{"compound": "Cd3 P1 Sb1", "space_group": "Cmme", "method": "PBEsol", "volume [Å³/atom]": 25.8}
{"compound": "N1 Sc1 Zr3", "space_group": "Pm-3m", "system": "pressure: 1.5 GPa", "method": "PBEsol", "lattice constant a [Å]": 4.494, "density [g/cm³]": 6.087, "mean distance to the nearest neighbour [Å]": 2.433, "mean distance from the Zr site to its 2 nearest neighbours [Å]": 2.247}
{"compound": "SiO2", "space_group": "P6222", "system": "+1% uniaxial strain along [11-20]", "method": "non-SCC DFTB (tight binding)", "volume [Å³/atom]": 13.1, "lab value": "unstrained SiO2 (P6222): volume 13.23 Å³/atom (diffraction)"}
{"compound": "La1 Ru3 Si2", "space_group": "P6/mmm", "system": "uniaxially strained by -1.5% along [0001]", "method": "PBE", "remark": "without LO-TO splitting", "top optical phonon [cm-1]": 414}